Co2MnMoO8 (space group C2/m) was studied in PBE+U, where its volume equals 12 Å³ per atom.
Within GGA-PBE, Ba2OI2 (space group Ibam) is found to have a theoretical band gap of 3.1 eV.
Within GFN1-xTB (tight binding), 3C-GeC (+2.4% uniaxial strain along [111]) is found to have a lowest optical phonon at the zone centre (negative if imaginary) of 563.6 cm⁻¹.
LiRu3S6 (space group P-3m1) was studied in LDA, where its net moment equals 0.0 μB per atom.
Sn2S3Se (space group Imm2) was studied in r²SCAN, where its theoretical band gap equals 0.9 eV.
Within HSE06@PBE, WMo3Se2Te6 (space group P3m1) (remark: doubtful: the step to a band edge, which was taken from another method's bands, may not hold here) is found to have a theoretical band gap of 1.0 eV.
Within PET-MAD-S 1.6 (machine-learned potential), TaNb2N3 (space group Amm2) (+1.5% uniaxial strain along [100]) is found to have a volume of 11 Å³ per atom.
Within GGA-PBEsol, Ge2BiSb3Te8 (space group Cm) (+3% uniaxial strain along [010]) is found to have a lattice constant a of 25.80 Å, a lattice constant b of 4.377 Å, a lattice constant c of 7.311 Å, a density of 7.018 g/cm³, a mean distance to the nearest neighbour of 2.961 Å and a shortest distance from Sb to its first shell of neighbours of 2.972 Å.
Within GGA-PBEsol, Li5SbO5 (space group C2/m) (-3% uniaxial strain along [001]) is found to have a static permittivity of 11.
Within r²SCAN, Na3LiNb4O12 (space group C2) (+1.5% biaxial strain in the (001) plane) is found to have an energy relative to the unstrained cell of 4.841 meV/atom and a mean in-plane stress, positive in tension of 3.742 GPa.
Hf2TiMoSi2 (space group P21/m) (-2.4% biaxial strain in the (010) plane) was studied in GGA-PBE, where its lattice constant a equals 6.769 Å, its lattice constant b equals 3.669 Å, its lattice constant c equals 8.046 Å, its density equals 9.257 g/cm³, its mean distance to the nearest neighbour equals 2.609 Å and its shortest distance from Hf to its first shell of neighbours equals 2.717 Å.
Ca2Hg3Si (space group R-3m) was studied in PBE+D3(BJ), where its lowest optical phonon at the zone centre (negative if imaginary) equals -28.94 cm⁻¹.
Within GGA-PBE, linnaeite (Co3S4) (+1.2% shear strain between [110] and [001]) is found to have a mean distance to the nearest neighbour of 2.164 Å, a shortest distance from Co to its first shell of neighbours of 2.126 Å and a longest distance from Co to its first shell of neighbours of 2.257 Å.
Within GGA-PBEsol, α-NiS (-1% biaxial strain in the (0001) plane) is found to have a density of states within about 0.2 eV of the Fermi level of 0.601 states/eV per atom, a mean Fermi velocity of 3.614 10⁵ m/s, an energy relative to the unstrained cell of 2.089 meV/atom and a mean in-plane stress, positive in tension of -2.510 GPa.
Mn3Sn (space group P63/mmc) (spins ferromagnetic) was studied in revTPSS (remark: doubtful), where its density of states within about 0.2 eV of the Fermi level equals 0.728 states/eV per atom and its spin polarisation near the Fermi level equals -7.44 %.
HfZrN2 (space group P-6m2) was studied in GGA-PBEsol, where its volume equals 12 Å³ per atom.
Within HSE06@PBE, Ga3LuO6 (space group Cm) is found to have a theoretical band gap of 4.4 eV.
Within GGA-PBE, TbNi12B6 (space group R-3m) is found to have an energy of formation of -0.4 eV per atom.
Within PBE+D3(BJ), Al3B5N8 (space group P3m1) is found to have a volume of 10 Å³ per atom.
CdHgBr4 (space group P-4m2) (+1.5% biaxial strain in the (001) plane) was studied in PBE+D3(BJ), where its volume equals 33 Å³ per atom.
When KO3Cl (P21/m) is measured, the density is 2320 kg/m³ (298 K). KO3Cl phase II (space group R3m) was studied in GGA-PBEsol, where its lattice constant a equals 5.714 Å, its lattice constant c equals 8.605 Å, its density equals 2.509 g/cm³ and its mean distance to the nearest neighbour equals 1.770 Å.
Measurements on Ag2WO4 (Fd-3m) find a band gap of 3.21 eV (powder, diffuse reflectance). Ag2WO4 (space group Fd-3m) was studied in HSE06@PBE, where its theoretical smallest direct gap equals 3.232 eV.
Within GGA-PBEsol, gamma-TiH (space group P42/mmc) is found to have an energy of formation of -0.4 eV per atom.
Within PET-MAD-S 1.6 (machine-learned potential), LiRh3 (space group Imm2) (+1.6% biaxial strain in the (100) plane, other dimensions held) is found to have an energy relative to the unstrained cell of 8.351 meV/atom and a mean in-plane stress, positive in tension of 6.025 GPa.